How well do first-principles methods describe LuP5O14 (C2/c)?

Volume
- calculated, r²SCAN: 12.61 Å³/atom
- experiment: 12.52 Å³/atom (298 K, diffraction)